DFT results

When ordered HgS₀.₅Te₀.₅ (space group No. 156) is calculated with DFT (PBEsol), the Voigt–Reuss–Hill shear modulus is 12.64 GPa, the aggregate Young's modulus Y (VRH) is 34.84 GPa, the elastic stiffness c11 is 63.97 GPa, the elastic stiffness c12 is 41.03 GPa, the elastic stiffness c13 is 34.17 GPa and the elastic stiffness c33 is 82.45 GPa.

We ran DFT (PBE) on anatase (TiO₂) (pressurized to 2.5 GPa) and found that its hole effective mass m_h* harmonically averaged over directions is 1.470 m_e. When TiO2 (anatase, I41/amd) at ambient pressure is measured, the hole mass is 0.8 m_e.

We ran DFT-LDA on YAu (space group No. 221) (using the ScAu cell parameters) and found that its average DOS within approximately ±0.2 eV of the Fermi level is 0.635 states/eV per atom and its average band velocity magnitude at E_F is 6.546 10⁵ m/s.

When Li₄HI₃ (space group No. 221) is calculated with DFT (PBEsol), the mean clamped-ion dielectric constant is 4.309, the directionally averaged long-wavelength refractive index is 2.076 and the signed birefringence (n_ε − n_ω) is 0.000.

When In₂AlP₂As (space group No. 156) is calculated with r²SCAN+rVV10 (remark: doubtful: it includes the strain energy of another functional's geometry), the formation energy per atom is -0.44 eV/atom.

We ran DFT (PBEsol) on AlN (space group F-43m) and found that its V/N is 10.5 A^3/atom. In the lab, AlN (P63mc) shows a volume of 10.43 Å³/atom (diffraction).

We ran rev-vdW-DF2 on cubic KTaO₃ (under biaxial strain of -0.75% in the (001) plane) and found that its V/N is 12.5 A^3/atom. In experiments on unstrained KTaO3 (Pm-3m), the volume is 12.69 Å³/atom (298 K, diffraction).

We ran DFT (PBEsol) on Cd3SnSe4 (space group P4/mmm) and found that its formation energy per atom is -0.46 eV/atom.